Task: estimate the LAK result for CaHf2Pt3 (space group P4/mmm) (remark: doubtful: it includes the strain energy of another functional's geometry).
Answer: formation energy per atom -1.12 eV/atom

Task: estimate the DFT-PBEsol result for KCO2H (space group No. 63).
Answer: GH 10.18 GPa, Hill-averaged Young's modulus 26.40 GPa, polycrystalline Poisson's ratio ν (Hill average) 0.296, isotropic aggregate VP 4.144 km/s and vt (polycrystal) 2.230 km/s

Task: estimate the EAM (force field) result for Pt2PdFe9 (space group No. 123).
Answer: wavenumber of the lowest-lying optical phonon at the Brillouin zone centre (negative if imaginary) 73.37 cm^-1

Task: estimate the r2SCAN+SOC result for TaNb6WC4 (space group No. 156).
Answer: density of states within about 0.4 eV of the Fermi energy 0.376 states/eV per atom

Q: What does DFT (LDA) give for CS2 (space group No. 136) (remark: without LO-TO splitting)?
A: The highest-frequency Γ mode without LO–TO splitting is 1530 cm^-1.
In experiments on CS2 (Cmce), the highest zone-centre phonon is 1530 cm⁻¹ (ATR infrared).

Q: What does DFT-r2SCAN give for GaB4P5 (space group No. 160) (-1% isotropic strain within the (0001) plane)?
A: The lattice constant a is 3.286 Å, the length of lattice vector c is 41.53 Å, the calculated density is 3.436 g/cm³, the mean nearest-neighbour distance is 1.991 Å, the minimum first-shell coordination distance d_min of P is 1.957 Å and the maximum first-shell P–neighbour separation r_max is 2.002 Å.

Task: estimate the PET-OMat-S (machine-learned potential) result for Sr2CaRhS6 (space group No. 14) (remark: without LO-TO splitting).
Answer: highest-frequency Γ mode without LO–TO splitting 436 cm^-1

Q: What does CHGNet 0.3.0 (machine-learned potential) give for LiAs3O8 (space group C2/m) (+3% biaxial strain in the (001) plane)?
A: The atomic volume is 12.7 Å^3/atom.

Task: estimate the DFT (LDA) result for Hf3B2N (space group No. 164) (+2.4% [0001] uniaxial strain).
Answer: computed electronic band gap 0.00 eV

Task: estimate the DFT-r2SCAN result for D019 V3Sn (space group P63/mmc) (-1% biaxial strain in the (0001) plane).
Answer: density of states within about 0.2 eV of the Fermi energy 1.197 states/eV per atom, strain energy per atom 2.912 meV atom⁻¹ and average in-plane stress (σxx + σyy)/2 (tensile > 0) -2.864 GPa

Task: estimate the rVV10 result for Au2ClF3 (space group No. 5).
Answer: formation energy per atom -0.79 eV/atom

Q: What does DFT-HSE06 give for Zr4Ni5Au3Sn4 (space group No. 215)?
A: The computed electronic band gap is 0.00 eV.

Q: What does DFT-PBEsol give for CsInBr3 (space group No. 148)?
A: The formation energy per atom is -1.37 eV/atom.

Task: estimate the DFT-r2SCAN result for SrGaF5 (space group No. 71).
Answer: electron band mass 0.57 mₑ

Q: What does PET-MAD-S 1.6 (machine-learned potential) give for TiRh4Zn2Ge (space group No. 123) (-2% isotropic strain within the (001) plane)?
A: The atomic volume is 13.6 Å^3/atom.

Task: estimate the DFT-HSE06 result for MgLaIrGe2 (space group F222) (F222 order).
Answer: density of states within about 0.4 eV of the Fermi energy 0.334 states/eV per atom

Q: What does B3LYP give for Ga2Al2As3Sb (space group R3m)?
A: The computed electronic band gap is 1.03 eV.

Task: estimate the mBJ result for Zn2Pb2GeO8 (space group No. 12) (fixed Zn2Sn2GeO8 cell) (remark: doubtful).
Answer: mh* (harmonic average over directions) 2.048 mₑ

Q: What does DFT-PBEsol give for AgC2N3 (space group No. 62) (-1.5% isotropic strain within the (001) plane) (remark: doubtful)?
A: The mh* (harmonic average over directions) is 1.259 mₑ.

Task: estimate the MACE-MPA-0 (machine-learned potential) result for Fe7Al (space group No. 139).
Answer: atomic volume 11.9 Å^3/atom

Task: estimate the DFT-HSE06 result for epsilon-FeSi (space group P213) (-1.5% biaxial strain in the (110) plane).
Answer: atomic volume 10.3 Å^3/atom

Q: What does DFT (LDA) give for MnCo2Ge (space group Fm-3m) (+1% biaxial strain in the (111) plane)?
A: The computed electronic band gap is 0.00 eV.
When unstrained MnCo2Ge (L21 Heusler, Fm-3m) is measured, the band gap is 0 eV (metallic, no gap).

Q: What does DFT (LDA) give for TaAg3 (space group P4/nmm)?
A: The density of states within about 0.2 eV of the Fermi energy is 0.442 states/eV per atom.

Q: What does DFT-HSE06 give for InB2As3 (space group No. 176)?
A: The density of states within about 0.4 eV of the Fermi energy is 0.133 states/eV per atom.